DFT results

DFT-PBEsol gives MnSe₂ [Pa3̄, No. 205] (no spin) (remark: doubtful) a near-Fermi-level density of states (DOS, window half-width ≈ 0.4 eV) of 1.318 states/eV per atom. DFT (r2SCAN) predicts that In₃Sb [Pmm2, No. 25] has a near-Fermi-level density of states (DOS, window half-width ≈ 0.2 eV) of 0.365 states/eV per atom and a ⟨v_F⟩ of 8.049 10⁵ m/s. In experiments on BeTe (F-43m), the band gap is 2.8 eV. WC gives NiAs-type BeTe [P63/mmc] a calculated electronic band gap of 0.00 eV. DFT-PBE gives LaYSc₂O₆ [R32, No. 155] a hole effective mass (harmonic mean over directions) of 0.826 m_0. MACE-MPA-0+D3(BJ) (machine-learned potential) predicts that K₃Cl₂Br [P6̄m2, No. 187] (P-6m2 order with 25% unlike pairs) has a V/N of 32.7 A^3/atom. Experimentally, NbNO (P21/c) has a band gap of 2.1 eV (film). PBE0@PBE predicts that NbNO [I4₁md, No. 109] has a calculated direct band gap of 3.470 eV. MACE-MPA-0 (machine-learned potential) gives Ba4AlGa3Si4H4 [P3m1] (remark: without LO-TO splitting) a highest phonon wavenumber at q = 0 (without LO–TO splitting) of 1212 1/cm. RPBE gives Cd₂GeSiO₆ [R3, No. 146] a m_e* of 0.25 m_0. In experiments on LaNbO4 (C2/c), the volume is 13.85 Å³/atom (diffraction). DFT-PBEsol predicts that LaNbO₄ [P4̄m2, No. 115] has a V/N of 12.3 A^3/atom. As measured, PbTiO3 (P4mm) has a volume of 12.63 Å³/atom (diffraction). MS2 predicts that PbTiO₃ [Amm2, No. 38] has a V/N of 12.2 A^3/atom. DFT (r2SCAN) predicts that HfSnSe₄ [P4/mmm, No. 123] has a V/N of 24.7 A^3/atom. Experimentally, TiAl3 (tI8, I4/mmm) has a shear modulus of 93 GPa (polycrystal, average of single-crystal constants). Experimentally, TiAl3 (I4/mmm) has a Young's modulus of 215 GPa and a Poisson's ratio of 0.196 (ultrasonic pulse echo). SevenNet-0 (machine-learned potential) gives L12 TiAl₃ an arithmetic mean of the Voigt and Reuss shear moduli of 10.00 GPa, a Young's modulus E in the Hill approximation of 29.00 GPa, an elastic constant C11 of 121.2 GPa, an elastic constant C12 of 83.37 GPa, an elastic constant C44 of 6.34 GPa and a ν_VRH of 0.450. Experimentally, unstrained Ba5In4S7Te4 (Imm2) has a band gap of 2.13 eV (optical absorption edge). DFT-PBEsol gives Ba₅In₄S₇Te₄ [Imm2, No. 44] (+2% biaxial strain in the (001) plane, other dimensions held) a calculated direct band gap of 1.041 eV. DFT-PBEsol predicts that Hf4AlN3 [P63/mmc] (remark: doubtful: it includes the strain energy of another functional's geometry) has a ΔH_f of -1.75 eV/atom. As measured, CuTe (Pmmn) has a volume of 22.45 Å³/atom (diffraction). DFT-PBE predicts that CuTe [F4̄3m, No. 216] has a V/N of 26.1 A^3/atom. DFT-PBE gives Al₂Mo [Fm3̄m, No. 225] a ΔH_f of 0.45 eV/atom. Measurements on PbGeO3 (phase not stated) find a density of 6.54 g/cm³ (single crystal). DFT (LDA) gives PbGeO₃ [Cm, No. 8] a lattice constant a of 13.62 Å, a b-axis lattice constant of 2.962 Å, a length of lattice vector c of 7.236 Å, a calculated density of 7.611 g/cm³, a mean nearest-neighbour distance of 1.909 Å and a lattice angle β of the conventional cell of 101.4 deg. SevenNet-l3i5 (machine-learned potential) predicts that Na2HOI [Pnma] has a lowest zone-centre optic mode frequency (negative when imaginary) of 23.50 1/cm. DFT-PBE predicts that MgGeZn₄O₆ [P3m1, No. 156] has a hole effective mass (harmonic mean over directions) of 3.084 m_0. DFT (r2SCAN) predicts that a sheet of ZrTe5 (+2.4% biaxial strain in its plane) (remark: doubtful) has a workfunction of 4.65 eV. DFT-PBEsol gives Li₂TaNbO₆ [R3, No. 146] (+1.5% shear strain between [1-100] and [11-20]) a m_e* of 1.07 m_0. DFT-PBEsol predicts that NaBaZrBiO₆ [F4̄3m, No. 216] (-0.5% biaxial strain in the (001) plane) has a V/N of 14.2 A^3/atom. DFT-PBEsol gives beta-tin Si [I4₁/amd, No. 141] (+4.5% uniaxial strain along [110], other dimensions held) a near-Fermi-level density of states (DOS, window half-width ≈ 0.2 eV) of 0.372 states/eV per atom, a ⟨v_F⟩ of 12.72 10⁵ m/s, a strain energy of 18.67 meV atom⁻¹ and a uniaxial stress (+ tensile, − compressive) of 8.285 GPa. DFT-PBEsol gives KRbInAgCl₆ [F4̄3m, No. 216] a m_e* of 0.26 m_0. DFT-PBE gives BaAl₂SnO₆ [R3, No. 146] a hole effective mass (harmonic mean over directions) of 1.390 m_0. DFT-PBE gives In2O3 [Pbca] (+3% biaxial strain in the (001) plane) (remark: doubtful) a hole effective mass (harmonic mean over directions) of 1.577 m_0 and a strain energy of 14.45 meV atom⁻¹. DFT (r2SCAN) gives Mn2SSe [P4mm] (remark: doubtful: it includes the strain energy of another functional's geometry) a ΔH_f of -0.96 eV/atom. Measurements on LaRh2Ge2 (I4/mmm) find a = 4.184, c = 10.541 Å (CeAl2Ga2 type). DFT-PBEsol gives LaRh₂Ge₂ [I4/mmm, No. 139] a calculated density of 8.941 g/cm³, a mean nearest-neighbour distance of 2.606 Å, a lattice constant a of 4.152 Å, a length of lattice vector c of 10.56 Å and a mean distance between the lanthanum site and the 16 closest atoms of 3.292 Å. DFT-PBE gives Cu2TlSe2 [I4/mmm] (+2.4% biaxial strain in the (100) plane) a V/N of 22.7 A^3/atom. DFT-PBE predicts that Ga₃InO₆ [Cm, No. 8] (at 7.5 GPa) has a lattice constant a of 12.47 Å, a b-axis lattice constant of 3.135 Å, a length of lattice vector c of 5.936 Å, a calculated density of 6.173 g/cm³, a mean nearest-neighbour distance of 1.887 Å and a shortest In nearest-neighbour distance of 2.100 Å. SCAN predicts that CrSi [P213] has a net spin moment of 0.63 μB per atom. PW91 gives LaLuO₃ [P3m1, No. 156] (+0.75% biaxial strain in the (0001) plane) a strain energy of 1.216 meV atom⁻¹ and a mean in-plane normal stress in the tension-positive convention of 1.886 GPa.